Calculated properties

With SevenNet-l3i5 (machine-learned potential), we obtain for ThOs2B2 [Fddd] (ε_biax = +0.5% in the (010) plane) a lowest optical phonon at the zone centre (negative if imaginary) of 51.26 cm⁻¹.

Calculations on RhCu [P-6m2] with PBEsol yield a density of 10.89 g/cm³, a mean distance to the nearest neighbour of 2.611 Å, a lattice constant a of 2.625 Å, a lattice constant c of 4.253 Å and a mean distance from the Rh site to its 12 nearest neighbours of 2.618 Å.

Calculations on HfZr3O8 [P-42m] with PBEsol (remark: doubtful: it includes the strain energy of another functional's geometry) yield a formation energy of -3.54 eV/atom.

Calculations on In2GaSb3 [C2221] with PBE yield a volume of 34.2 Å³/atom.

Calculations on SnGeTe2 [P4/mmm] with PET-OMAD-S (machine-learned potential) yield a formation energy of -0.17 eV/atom.

Calculations on NiGaZn2 [P4/mmm] (ε_biax = +1.5% in the (001) plane) with PBE yield a volume of 14.5 Å³/atom.

With LDA, we obtain for BiCuSeO [P4/nmm] (remark: doubtful: the gap is so narrow that the bands may be inverted) a hole mass (harmonic mean over directions) of 0.438 m_e. When it is measured, the hole mass is 0.6 m_e (powder).

With WC, we obtain for a sheet of CdI2 (cadmium(II) iodide) (under an in-plane biaxial strain of +0.75%) an energy relative to the unstrained cell of 0.712 meV/atom and a mean in-plane stress, positive in tension of 0.277 N/m.

With LDA, we obtain for B5P3As2 [R3m] (ε_biax = +2% in the (0001) plane) a hole mass (harmonic mean over directions) of 0.270 m_e, an energy relative to the unstrained cell of 12.43 meV/atom and a mean in-plane stress, positive in tension of 7.928 GPa.

With PBEsol, we obtain for K3LaCl6 [Fm-3m] (remark: doubtful) a hole mass (harmonic mean over directions) of 2.604 m_e.

With PBEsol, we obtain for Sr2TiIrO6 [I4/m] an elastic Debye temperature of 514.6 K.

Calculations on Pb2ZrNbO6 [P4mm] with MACE-MPA-0 (machine-learned potential) yield a bulk modulus of 118 GPa.

Calculations on RbAlO2 (rubidium aluminate) [Fd-3m] with r²SCAN yield a volume of 16.1 Å³/atom. As measured, RbAlO2 (Fd-3m) has a volume of 15.47 Å³/atom (diffraction).

Calculations on HfWO5 [Pmn21] (-0.5% [100] uniaxial strain) with HSE06@PBE yield a calculated band gap of 2.48 eV.

Calculations on SiO2 [I41/amd] (-2.4% uniaxial strain along [100], other dimensions held) with PBEsol yield an energy relative to the unstrained cell of 8.437 meV/atom and a uniaxial stress, positive in tension of -13.31 GPa.

With LDA, we obtain for SrCaHf2O6 [I-42m] a mean electron effective mass of 0.87 m_e.

With PBEsol, we obtain for CaF2 [Fm-3m] (+6.75% shear strain between [001] and [110]) a lowest optical phonon at the zone centre (negative if imaginary) of 218.0 cm⁻¹, a mean electronic relative permittivity of 2.317 and a long-wavelength refractive index (mean over directions) of 1.522. Measurements on unstrained CaF2 (Fm-3m) find a refractive index of 1.434 (average index). Measurements on unstrained CaF2 (fluorite, Fm-3m) find an electronic permittivity of 2.044 (200 K).

Calculations on Zr6IrNi6Al16 [Fm-3m] with PBE yield a net magnetic moment of 0.00 μB/atom.

Calculations on Ga2AlB3N6 [R3] (at 6 GPa) with rev-vdW-DF2 (remark: doubtful: the result may have an error that comes from the set-up or the analysis) yield a hole mass (harmonic mean over directions) of 0.930 m_e.

With PBE+D3(BJ), we obtain for In3TeSeS [Cm] a calculated smallest direct gap of 0.393 eV.

With SevenNet-l3i5 (machine-learned potential), we obtain for dhcp aluminium [P63/mmc] (starting from the P63/mmc structure) a shear modulus (Hill average) of 16.83 GPa, a Young's modulus (Hill average) of 46.99 GPa and an energy relative to the fcc structure of 1.47 meV/atom. Experimentally, Al (Fm-3m) has a shear modulus of 26.1 GPa (293 K). Experimentally, Al (fcc, Fm-3m) has a Young's modulus of 68.9 GPa (298 K).

With PBEsol, we obtain for CdAlS2F [P4/mmm] (on the lattice of PbAlS2F) a bulk modulus of 72 GPa.

With r2SCAN+D3(BJ), we obtain for GaAlSeS [P3m1] (ε_biax = +1.2% in the (0001) plane) an energy relative to the unstrained cell of 2.703 meV/atom and a mean in-plane stress, positive in tension of 1.580 GPa.

With vdW-DF-cx, we obtain for Sc3SbTe6 [R3m] (remark: doubtful: the gap is so narrow that the bands may be crossed or inverted) a calculated band gap of 0.04 eV.